Calculated properties

BrK5O2Pd (No. 123), Ca on the K site (10-fold site), on 1 of 20 sublattice sites by r2SCAN meta-GGA => largest local spin magnetic moment μ_spin 0.006 μ_B
AlCuPtTi (No. 216), (110) surface plane, 4.3 Å thick layer by HSE06 hybrid DFT (remark: doubtful: it includes the strain energy of another functional's geometry) => surface energy σ 1.85 J/m2
CdCuGaS3 (No. 8) by DFT (PBEsol) => VRH shear modulus G 27.75 GPa, Hill-averaged Young's modulus 74.27 GPa, νH 0.338, aggregate compressional wave velocity VP 4.924 km s⁻¹, speed of sound (shear waves, polycrystal) 2.436 km s⁻¹
Co2InNb2 (No. 127), (101) surface plane, 7.0 Å thick layer by HSE06 hybrid DFT => calculated bandgap energy 0.00 eV
Ta2CuAl5 (P4/mmm), Zn substituting for Cu, 1 in 4 by HSE06 hybrid DFT => average DOS within approximately ±0.4 eV of the Fermi level 0.336 states/eV per atom
La5Ga4Al (P4/mmm), (101) surface, 14.6 Å film by DFT (PBEsol) => surface energy σ 1.15 J/m2
Ir3Pt (No. 123), (110) surface plane, 3.8 Å thick layer by DFT (PBEsol) => average DOS within approximately ±0.2 eV of the Fermi level 1.823 states/eV per atom
GdBiO3 (Cm), N substituting for O (site 4 of 4), 8.33% N by r2SCAN meta-GGA (remark: doubtful) => calculated largest spacing between adjacent energy levels near the Fermi level 1.462 eV [lab value: undoped GdBiO3 (fluorite-type cubic, Fm-3m): band gap = 2.25 eV (powder, UV-Vis diffuse reflectance)]
Fe4NbTi (No. 216) by PBEsol+DMFT => largest long-lived d-shell local moment in the paramagnetic state 0.822 μ_B, largest instantaneous d-electron local moment 1.999 μ_B
Co4RuZr5 (No. 123), (110) surface plane, 9.0 Å thick layer by r2SCAN+rVV10 => E_vac − EF 4.07 eV
LiPd2 (No. 227), Cu on the Li site, on 1 of 8 sublattice sites by r2SCAN meta-GGA => ΔE_sub 1.62 eV
AgSn (No. 194) by SevenNet-l3i5 (machine-learned potential) => average volume per atom 23.9 Å3/atom
As2Mg2Pd3 (No. 12) by HSE06 hybrid DFT => average DOS within approximately ±0.4 eV of the Fermi level 0.302 states/eV per atom
SrPt5Sb (P-1), neutral Sb vacancy, 42-atom cell by r2SCAN meta-GGA => average outward breathing displacement of the defect's nearest neighbours 0.143 Å, largest displacement magnitude among host-lattice atoms 0.293 Å
AuCaLaSn (No. 216), Pb on the Sn site, on 1 of 8 sublattice sites by r2SCAN+rVV10 => calculated highest occupied to lowest unoccupied eigenvalue gap 0.000 eV
BiLa3Sn4 (No. 140), neutral Sn-on-Bi antisite, 32-atom supercell, referenced to the pure elements by DFT (PBEsol) => ΔEf 0.19 eV
Co3Ni (No. 139) by SevenNet-l3i5 (machine-learned potential) (remark: without LO-TO splitting) => maximum zone-center phonon frequency (no LO-TO splitting) 266 1/cm
Mg2Zn5STe6 (R3m), neutral Mg vacancy (next to 1 S and 3 Te), 42-atom cell by DFT-LDA => calculated largest spacing between adjacent energy levels near the Fermi level 0.508 eV, calculated highest occupied to lowest unoccupied eigenvalue gap 0.000 eV
CoO4V (No. 12), (001) surface plane, 11.8 Å thick layer by PBEsol+U => E_vac − E_VBM 6.32 eV
Ga5IrTi (No. 123) by PET-OMat-S (machine-learned potential) => stiffness matrix element C44 41.38 GPa, νH 0.337
Br4Cl2SeTl2 (No. 87), (101) surface plane, 17.4 Å thick layer by DFT (PBEsol) => E_vac − E_VBM 6.58 eV
La2Pt5Zn5 (No. 47), Co on the Pt site (next to 6 Zn), on 1 of 10 sublattice sites by r2SCAN+rVV10 => average DOS within approximately ±0.4 eV of the Fermi level 0.489 states/eV per atom
Ni3Au2In2 (R-3m), (0001) surface, 6.7 Å film by HSEsol (remark: doubtful) => average DOS within approximately ±0.2 eV of the Fermi level 0.382 states/eV per atom
FePtTa4 (No. 124), (101) surface plane, 5.9 Å thick layer by PET-OMat-S (machine-learned potential) => surface energy σ 2.46 J/m2
As8Ca3Ni2Pd2Sr (No. 8) by PBEsol+DMFT => largest long-lived d-shell local moment in the paramagnetic state 0.073 μ_B, largest instantaneous d-electron local moment 0.991 μ_B, quasiparticle mass enhancement 1/Z 1.107
FeNiGe (P63/mmc), (11-20) surface, 8.0 Å film by r2SCAN meta-GGA (remark: not the ground state) => average DOS within approximately ±0.2 eV of the Fermi level 0.598 states/eV per atom, spin polarisation in the vicinity of the Fermi level -32.97 %, largest local spin magnetic moment μ_spin 2.989 μ_B
AuCu3In8 (No. 89) by DFT (PBEsol) => average DOS within approximately ±0.4 eV of the Fermi level 0.342 states/eV per atom, highest zone-center phonon frequency of the computed cell 179.5 1/cm, energy of mixing ΔE_mix (reference states: AuIn2 and CuIn2, both in space group I4/mcm) -4.192 meV per atom
I5In2Tl3 (No. 12), neutral In-on-Tl antisite (site 2 of 2), cell size N_atoms = 30 by r2SCAN meta-GGA => average outward breathing displacement of the defect's nearest neighbours -0.021 Å, largest displacement magnitude among host-lattice atoms 0.026 Å
Au4Si (No. 20) by r2SCAN+SOC (remark: doubtful: it includes the strain energy of another functional's geometry) => formation enthalpy -0.02 eV atom⁻¹
PPd6Sn2 (No. 157) by HSE06 hybrid DFT => average DOS within approximately ±0.4 eV of the Fermi level 0.206 states/eV per atom
GdInNi2Pd2 (No. 44) by AM05+U => average DOS within approximately ±0.4 eV of the Fermi level 0.660 states/eV per atom, spin polarisation in the vicinity of the Fermi level 6.75 %, largest local spin magnetic moment μ_spin 6.921 μ_B
B2C2Mg (No. 58), (001) surface plane, 6.9 Å thick layer by HSE06 hybrid DFT => calculated smallest direct gap 2.053 eV